Simulation summary

- ordered Si0.5Ge0.5 [Cm]: SCAN mean atomic volume 21.3 Å3/atom
- ZrPtSb2Cl2 [P2/m]: r2SCAN mean atomic volume 25.8 Å3/atom
- TiMoCu6 intermetallic [Pmm2]: AM05 mean atomic volume 12.2 Å3/atom
- gamma-TiCu [P4/nmm], biaxially strained by +0.75% in the (001) plane: PBEsol mean atomic volume 14.0 Å3/atom; vs measured: unstrained TiCu (P4/nmm): volume 14.22 Å³/atom (diffraction)
- hafnium antimonide (Hf2Sb) [P4/nmm]: PET-OMat-S (machine-learned potential) mean atomic volume 22.3 Å3/atom
- magnesium lanthanum lutetium oxide (MgLaLuO4) [I4mm], 3 GPa: r2SCAN mean atomic volume 12.3 Å3/atom
- gold mercury germanide (AuHgGe8) [C222]: SevenNet-l3i5 (machine-learned potential) mean atomic volume 21.0 Å3/atom
- CsCl-type rhodium aluminide: PBEsol mean atomic volume 13.1 Å3/atom
- anatase titanium dioxide: PBE mean atomic volume 11.7 Å3/atom; vs measured: volume 11.36 Å³/atom (diffraction)
- CoFeN2 [P-4m2], +0.8% biaxial strain in the (001) plane: PET-OMat-S (machine-learned potential) mean atomic volume 9.5 Å3/atom
- 3R-tantalum diselenide [R3m]: PBE+D3(BJ) mean atomic volume 21.2 Å3/atom; vs measured: TaSe2 (P63/mmc): volume 21.75 Å³/atom (diffraction)
- hafnium niobium titanium carbide (Hf2NbTi2C5) [R3m], biaxially strained by +0.75% in the (0001) plane: r2SCAN mean atomic volume 11.5 Å3/atom
- Ga2InP2As [P3m1], 6 GPa: PBEsol mean atomic volume 21.1 Å3/atom
- GaP [R-3m], +1.2% biaxial strain in the (0001) plane: r2SCAN mean atomic volume 20.7 Å3/atom; vs measured: unstrained GaP (F-43m): volume 20.24 Å³/atom (diffraction)
- Rb5PCl2 [P4/mmm]: PBEsol mean atomic volume 55.2 Å3/atom
- Ge7C [P3m1]: PBEsol mean atomic volume 20.2 Å3/atom